zircon-type neodymium chromate(V) was studied in PBE, where its shear modulus G equals 38 GPa and its elastic modulus equals 101 GPa.

La7Sb3As6 (#225) was studied in r2SCAN, where its crystal density equals 6.01 g/cm³, its energy relative to competing phases equals 152 meV/atom and its atomisation energy per atom equals 4.70 eV/atom.

Cs3NiO2(O2)2 (#2) was studied in r2SCAN+U, where its cell volume per atom equals 23.7 A^3/atom.

Li5Ru4Rh6Si5 (#139) was studied in r2SCAN, where its net spin moment equals 0.00 μB per atom.

hafnium oxide (#84) was studied in r2SCAN, where its cell volume per atom equals 19.6 A^3/atom. As measured, HfO2 (P21/c) has a volume of 11.53 Å³/atom (diffraction).

AcPtSi (#109) was studied in r2SCAN, where its formation energy equals -1.18 eV/atom.

Within r2SCAN+rVV10, LaRuSi (#129) is found to have a lowest plasma frequency ωp along any direction of 3.38 eV, a largest principal plasma frequency of 3.96 eV, a √⟨v_F²⟩ of 3.74 10⁵ m/s, a product of bulk resistivity and electron mean free path of 15.4 10⁻¹⁶ Ω m², a ρλ figure of merit along the optimum axis of 12.3 10⁻¹⁶ Ω m² and a ρλ along the worst axis of 17.6 10⁻¹⁶ Ω m².

Within r2SCAN+D4, La2GeI2 (#166) is found to have a cell volume per atom of 38.1 A^3/atom. In the lab, La2GeI2 (R-3m) shows a volume of 37.51 Å³/atom (diffraction).

Tb2PdCd (#225) was studied in PBE, where its formation energy equals -0.55 eV/atom.

KAu5 (#191) was studied in r2SCAN, where its cell volume per atom equals 21.4 A^3/atom. Experiment gives it a volume of 20.75 Å³/atom (diffraction).

Within r2SCAN, NiPtSi2S2 (#4) is found to have a crystal density of 6.80 g/cm³, an energy relative to competing phases of 112 meV/atom and an atomisation energy per atom of 4.89 eV/atom.

Within PBE, α-sodium borohydride (#216) is found to have a cell volume per atom of 9.6 A^3/atom.

Within r2SCAN, CuTeCl6 (C2) is found to have a max. atomic moment of 0.58 Bohr magnetons, a saturation magnetization of 0.00 T and a ferromagnetic stabilization energy relative to the lowest competing magnetic order of -1 meV per magnetic atom.

cadmium selenide (#225) was studied in HSEsol, where its calculated bandgap energy equals 0.22 eV. When CdSe (P63mc) is measured, the band gap is 1.7 eV (300 K).

NaNi2P (#194) was studied in r2SCAN, where its net spin moment equals 0.00 μB per atom.

Within rev-vdW-DF2, thallium(I) hydroxide (#156) is found to have a net spin moment of 0.00 μB per atom.